First-principles data

* B2 LaIn: PBEsol volume 29.5 Å³/atom
* MnK$_{2}$S$_{2}$ (Ibam, orthorhombic), -1.5% uniaxial strain along [100]: PBEsol volume 26.1 Å³/atom; vs experiment: unstrained MnK2S2 (Ibam): volume 27.06 Å³/atom (diffraction)
* BiCdLi (Cmcm, orthorhombic): rev-vdW-DF2 volume 23.9 Å³/atom
* Ga$_{5}$NiLu (P4/mmm, tetragonal), +1.5% biaxial strain in the (001) plane: PBEsol volume 16.7 Å³/atom
* CsCl-type LiBr: PBEsol volume 20.8 Å³/atom; vs experiment: LiBr (Fm-3m): volume 20.81 Å³/atom (diffraction)
* Cu$_{4}$AuY (F$\bar{4}$3m, cubic): MACE-MPA-0 (machine-learned potential) volume 15.3 Å³/atom
* Pb$_{2}$V$_{3}$TiGe$_{2}$ (P3m1, trigonal): PBEsol volume 18.0 Å³/atom
* Re$_{2}$HfS$_{3}$Se$_{2}$Te (Cm, monoclinic): rev-vdW-DF2 volume 20.5 Å³/atom
* Zn$_{4}$O$_{3}$Se (I$\bar{4}$2m, tetragonal): MACE-MPA-0 (machine-learned potential) volume 14.6 Å³/atom
* Cr8Al (I4/mmm), +0.5% uniaxial strain along [001]: PBEsol volume 11.5 Å³/atom
* Ni$_{3}$Pt$_{12}$Co (P4/mmm, tetragonal): MACE-MPA-0 (machine-learned potential) volume 14.6 Å³/atom
* HfBaSe$_{3}$ (Amm2, orthorhombic): PBEsol volume 27.6 Å³/atom
* MoTa$_{2}$Ti (P4/mmm, tetragonal): r2SCAN volume 17.2 Å³/atom
* Hg$_{3}$Ir$_{2}$Sc$_{3}$ (P$\bar{6}$2m, hexagonal): PBEsol volume 18.9 Å³/atom
* Ti$_{7}$Si$_{4}$ (R$\bar{3}$m, rhombohedral): PBEsol volume 15.2 Å³/atom
* VTaO$_{5}$ (Pmc2$_{1}$, orthorhombic), +4.5% biaxial strain in the (001) plane: PBEsol volume 16.3 Å³/atom; vs experiment: unstrained VTaO5 (Pnma): volume 16.19 Å³/atom (diffraction)
* Mn$_{2}$NbZr (I4$_{1}$/amd, tetragonal), spins ferromagnetic: PBEsol volume 14.7 Å³/atom
* ordered Sc$_{0.6}$Ga$_{0.4}$N (I$\bar{4}$m2, tetragonal): optPBE-vdW volume 13.5 Å³/atom
* MgRbAs (P4/nmm, tetragonal): PBEsol volume 28.2 Å³/atom
* L12 Sn$_{3}$La (Pm$\bar{3}$m, cubic): PET-OMat-S (machine-learned potential) volume 27.9 Å³/atom; vs experiment: volume 27.17 Å³/atom (diffraction)
* Ni$_{2}$Rh$_{5}$Mn (I4/mmm, tetragonal): PBEsol volume 12.7 Å³/atom
* Ge$_{3}$Si$_{2}$C (Cm, monoclinic), -1% biaxial strain in the (001) plane: PBEsol volume 17.3 Å³/atom
* β-BiFeO3 (Pnma), at 4 GPa: PET-OMat-S (machine-learned potential) (remark: not the ground state) volume 12.1 Å³/atom; vs experiment: BiFeO3 (R3c) at ambient pressure: volume 12.47 Å³/atom (295 K, diffraction)
* ordered Sn$_{1.5}$Si$_{1.5}$Pb (P3m1, trigonal): PBEsol+D3 volume 30.3 Å³/atom